First-principles data

Q: What does AM05 give for Cr₂FeGa (F4̄3m, #216) (remark: doubtful)?
A: The mean density of states in a window of roughly ±0.2 eV centred on E_F is 0.846 states/eV per atom, the Fermi velocity averaged over the Fermi surface is 2.070 10⁵ m/s, the spin polarization near E_F is -69.93 % and the largest local spin magnetic moment μ_spin is 1.053 Bohr magnetons.

Q: What does DFT-PBEsol give for F₆PbPd (R3̄m, #166)?
A: The E_form is -1.74 eV/atom.

Q: What does rVV10 give for C₁₀H₁₆N₂O₃S₄ (C2/c, #15)?
A: The cell volume per atom is 10.2 A^3/atom.
Experiment gives it a volume of 11.05 Å³/atom (300 K, diffraction).

Task: estimate the MS2 result for Mn₂Zr (Fd3̄m, #227).
Answer: mean density of states in a window of roughly ±0.2 eV centred on E_F 0.488 states/eV per atom, spin polarization near E_F -13.96 % and largest local spin magnetic moment μ_spin 1.019 Bohr magnetons

Task: estimate the DFT-r2SCAN result for CdPbSnTe₃ (Imm2, #44).
Answer: E_form -0.38 eV/atom

Task: estimate the rev-vdW-DF2 result for NbSe₈Sn₃ (P3̄m1, #164).
Answer: E_form -0.43 eV/atom

Q: What does DFT-HSE06 give for C₆Cu₃FeN₆ (P3̄1m, #162) ((112̄0) in-plane biaxial strain of -1%)?
A: The net magnetic moment μ is 0.06 μ_B/atom.

Task: estimate the DFT-PBEsol result for BaSrP2O6 (Cm).
Answer: calculated band gap 1.13 eV

Q: What does WC give for AsMnORh (Pmmn, #59) (spin-parallel state)?
A: The net magnetic moment μ is 1.07 μ_B/atom.

Task: estimate the vdW-DF3-opt2 result for PbPd (Cmcm, #63).
Answer: cell volume per atom 22.1 A^3/atom

Q: What does BEEF-vdW give for Ca₃Zn (Cmcm, #63) (remark: doubtful: it includes the strain energy of another functional's geometry)?
A: The E_form is -0.14 eV/atom.

Task: estimate the DFT-r2SCAN result for La8IrRuZn6 (Cmmm) (at 2 GPa).
Answer: a-axis length 7.302 Å, b 14.73 Å, unit cell dimension c 7.298 Å, density 7.602 g/cm^3, average nearest-neighbour interatomic distance 3.140 Å and shortest Ru nearest-neighbour distance 3.130 Å

Q: What does HISS give for CoNi₄Pt₃ (Imm2, #44)?
A: The net magnetic moment μ is 0.82 μ_B/atom.

Q: What does BEEF-vdW give for CY₂ electride ((101̄0) in-plane biaxial strain of +1.5%)?
A: The mean density of states in a window of roughly ±0.2 eV centred on E_F is 0.897 states/eV per atom, the Fermi velocity averaged over the Fermi surface is 2.142 10⁵ m/s, the E(ε) − E(0) is 3.984 meV atom⁻¹ and the average in-plane normal stress (+ tensile, − compressive) is 1.819 GPa.

Task: estimate the DFT-HSE06 result for AgLa₃N₃ (P4/mmm, #123).
Answer: mean density of states in a window of roughly ±0.2 eV centred on E_F 0.270 states/eV per atom, Voigt–Reuss–Hill shear modulus 64.95 GPa, Young's modulus E in the Hill approximation 164.4 GPa, elastic constant C11 198.6 GPa, elastic constant C12 83.06 GPa and elastic constant C13 62.84 GPa

Q: What does DFT-r2SCAN give for Ag5Al4 (Immm) (-2.4% biaxial strain in the (010) plane)?
A: The a-axis length is 3.786 Å, the b is 9.116 Å, the unit cell dimension c is 8.519 Å, the density is 7.311 g/cm^3, the average nearest-neighbour interatomic distance is 2.771 Å and the shortest Al nearest-neighbour distance is 2.767 Å.

Q: What does EV93 give for Hg₂S₂SnTe (I4/mmm, #139) (P = 4.5 GPa)?
A: The calculated band gap is 0.00 eV.

Q: What does DFT (LDA) give for Ca₂H₂O₃ (P3̄m1, #164) ([112̄0] axis strained uniaxially by -0.8%)?
A: The conduction-band effective mass is 0.50 m_e.

Q: What does DFT-PBEsol give for tetragonal O₃W (P4/ncc, #130) ([100] axis strained uniaxially by +1.2%)?
A: The calculated E_g (direct) is 0.542 eV.
When unstrained O3W (P21/c) is measured, the smallest direct gap is 3.5 eV (direct optical gap, photoelectrochemical).

Task: estimate the PET-MAD-S 1.6 (machine-learned potential) result for CaPt2AlSi (P4/nmm) (remark: without LO-TO splitting).
Answer: highest phonon wavenumber at q = 0 (without LO–TO splitting) 346 cm⁻¹

Task: estimate the DFT-r2SCAN result for Co₂HfS₈Zr₂ (C2/m, #12) (in the Mn₂HfZr₂S₈ lattice) (remark: doubtful: the cell isn't fully relaxed).
Answer: net magnetic moment μ 0.46 μ_B/atom

Q: What does DFT-r2SCAN give for Ga₂Mo₃Ru₃ (R3m, #160)?
A: The density is 10.51 g/cm^3, the average nearest-neighbour interatomic distance is 2.626 Å, the a-axis length is 4.337 Å, the unit cell dimension c is 21.25 Å and the average distance from the Mo site to its first coordination shell is 2.737 Å.

Task: estimate the TASK result for AlGa₃In₄Sb₈ (P4̄m2, #115).
Answer: conduction-band effective mass 0.04 m_e

Q: What does PET-OMAD-S (machine-learned potential) give for Ca2Ag (Pnma)?
A: The cell volume per atom is 31.9 A^3/atom.

Task: estimate the DFT-PBEsol result for SiTiV (P4/nmm, #129) (in the HfVSi lattice).
Answer: mean density of states in a window of roughly ±0.2 eV centred on E_F 0.630 states/eV per atom, elastic constant C11 126.8 GPa, elastic constant C12 141.1 GPa, elastic constant C13 49.93 GPa, elastic constant C33 257.9 GPa and elastic constant C44 80.63 GPa

Task: estimate the DFT-HSE06 result for PtTi₃ (Cmcm, #63) (remark: doubtful: it relaxed to a cell whose proportions differ from the given one's by over 8%).
Answer: cell volume per atom 16.8 A^3/atom
Experiment gives PtTi3 (Pm-3n) a volume of 15.91 Å³/atom (diffraction).

Task: estimate the rVV10 result for C6H6N2OS2 (P21).
Answer: m_h* (harmonic average over directions) 3.911 m_e

Task: estimate the DFT-PBEsol result for Rb2PuCl6 (P-3m1).
Answer: elastic constant C44 1.61 GPa, largest local spin magnetic moment μ_spin 3.948 Bohr magnetons, VRH Poisson's ratio 0.353, longitudinal acoustic velocity (polycrystalline average) 2.242 km s⁻¹, aggregate shear-wave velocity V_S 1.068 km s⁻¹ and Debye temperature (elastic) 115.6 K

Task: estimate the DFT-HSE06 result for beta-ZrSi (Cmcm) (+2.25% uniaxial strain along [100]).
Answer: mean density of states in a window of roughly ±0.2 eV centred on E_F 0.228 states/eV per atom, Fermi velocity averaged over the Fermi surface 5.393 10⁵ m/s, E(ε) − E(0) 4.586 meV atom⁻¹ and axial stress under uniaxial loading (tensile positive) 3.883 GPa

Task: estimate the DFT (LDA) result for BiFNiPb (P4/nmm, #129) ([001] axis strained uniaxially by +0.75%) (remark: doubtful: the k-mesh, or the interpolation on it, may be too coarse).
Answer: mean density of states in a window of roughly ±0.2 eV centred on E_F 0.633 states/eV per atom

Task: estimate the r2SCAN+D3(BJ) result for Ti3S4Te2 (P-3m1) (-1.5% biaxial strain in the (0001) plane).
Answer: (0001) out-of-plane strain 0.796 %

Q: What does TASK give for CIn₂S (I4̄2d, #122) ([110] axis strained uniaxially by +4.5%)?
A: The m_h* (harmonic average over directions) is 0.282 m_e and the optical transition energy (median) is 5.909 eV.